- SnO, ultrathin sheet, +0.8% in-plane uniaxial strain perpendicular to the shortest lattice vector: RPBE ΔE vs. the undeformed cell -0.012 meV atom⁻¹, uniaxial stress (tension positive) -0.003 N/m
- InGa₅N₆ in R3, #146, under biaxial strain of -0.8% in the (11-20) plane: GLLB-SC harmonic mean of the directional hole effective masses 0.408 m0
- BaPbZrHfO₆ in Pmmm, #47: MACE-MPA-0 (machine-learned potential) (remark: without LO-TO splitting) maximum zone-center phonon frequency (no LO-TO splitting) 747 cm-1
- Sn3C2Ge in P3m1: PET-OMAD-S (machine-learned potential) average volume per atom 19.4 Å³/atom
- CdPTe₃ in C2/m, #12: PET-OMAD-S+D3(BJ) (machine-learned potential) ΔE_f 0.01 eV/atom
- 4H-SiC in P6₃mc, #186, under biaxial strain of -2.4% in the (0001) plane: r2SCAN harmonic mean of the directional hole effective masses 0.686 m0 [lab value: unstrained SiC (4H, P63mc): hole mass 1 m_e (density-of-states)]
- CsAsF₆ in R-3, #148: PBE average volume per atom 19.1 Å³/atom
- CaCdF₄ in P4/mmm, #123: PBE (remark: doubtful) wavenumber of the lowest-lying optical phonon at the Brillouin zone centre (negative if imaginary) 71.88 cm-1
- WSSe in P-6m2, #187, under biaxial strain of +4.5% in the (0001) plane: PBE+D3(BJ) strain component in the direction normal to (0001) -1.509 %
- Hf₂Ti₃CN₄ in C2/m, #12, under biaxial strain of +3% in the (100) plane: LDA distance from N to its farthest first-shell neighbor 2.265 Å, strain component in the direction normal to (100) -1.372 %
- In₂Ga₃PSb₄ in R3m, #160: PBE cell length a 4.422 Å, cell length c 54.35 Å, crystal density 5.178 g/cm³, average nearest-neighbour interatomic distance 2.645 Å, shortest P–X distance (X in the first shell) 2.390 Å, distance from P to its farthest first-shell neighbor 2.630 Å
- Pb₂SSe in P3m1, #156: PBEsol average volume per atom 33.2 Å³/atom
- Ag₇Cd in Cmmm, #65, under biaxial strain of -1% in the (010) plane: PBEsol (remark: doubtful) ΔE vs. the undeformed cell 1.311 meV atom⁻¹
- B4 ZnO: PBEsol G_Hill 40.71 GPa, Hill-averaged Young's modulus 111.7 GPa, elastic tensor component C11 204.7 GPa, elastic tensor component C12 124.4 GPa, elastic tensor component C13 110.0 GPa [lab value: shear modulus 43 GPa (wurtzite, Voigt average from measured single-crystal stiffnesses), Young's modulus 126 GPa (wurtzite, single crystal, average computed from measured stiffnesses), C11 207 GPa (300 K), C12 121.1 GPa (zincite, single crystal, 298 K), C13 105.1 GPa (single crystal, 300 K)]
- Sb₂PI in P3m1, #156: optB86b-vdW near-Fermi-level density of states (DOS, window half-width ≈ 0.4 eV) 0.437 states/eV per atom
- InGa₂AlSe₆ in R3, #146, under biaxial strain of +1.6% in the (0001) plane: PBEsol strain component in the direction normal to (0001) -1.240 %